| compound | space group | theory | atomic volume [Å³ per atom] | experimental value |
|---|---|---|---|---|
| TlAsTeO6 | P312 | r2SCAN | 16 | - |
| Cs2CeInI6 | Fm-3m | r²SCAN+U | 53 | - |
| Ni2Te3 | P63/mmc | r2SCAN | 22 | - |
| IrLaCsO6 | F-43m | PBE | 18 | - |
| RbKPb2S3 | Cc | r²SCAN+rVV10 | 33 | - |
| potassium bismuth sulfide | R-3m | r²SCAN+rVV10 | 27 | volume 27.18 Å³/atom (293 K, diffraction) |
| Mo5Cs3S10Cl3 | P21 | r²SCAN+rVV10 | 27 | - |
| Fe4MnVSi2 | P4/mmm | r2SCAN | 11 | - |
| Fe2K3Cl9 | C2 | r²SCAN+U+rVV10 | 25 | - |
| niobium oxide dichloride | P21/c | r²SCAN+rVV10 | 20 | - |
| O3-sodium chromite | - | PBE | 10 | - |
| Bi5TiDy3 | Pnma | r²SCAN+rVV10 | 30 | - |
| BiSrRb | Pnma | r2SCAN | 44 | - |
| sodium fluoride | Cmmm | r2SCAN | 13 | NaF (Fm-3m): volume 12.49 Å³/atom (341 K, diffraction) |
| ReRbN2S | Pbcm | r2SCAN | 26 | - |
| MgLiFrI4 | I222 | r2SCAN | 47 | - |
| CrNbOF5 | P1 | r²SCAN+U | 15 | - |
| lead hexachloroplatinate | R-3 | r²SCAN+rVV10 | 25 | - |
| Ni16MnMg3La4 | P-43m | r2SCAN | 15 | - |
| PbBiO2I | P4/mmm | r²SCAN+rVV10 | 22 | - |
| Tl2Pt3S4 | P42/m | r²SCAN+rVV10 | 22 | - |
| Ga2TlKO4 | R-3 | r2SCAN | 15 | - |
| W2Se7 | P3m1 | r²SCAN+rVV10 | 23 | - |
| Ag2Ba3O6 | I4/mmm | r2SCAN | 17 | - |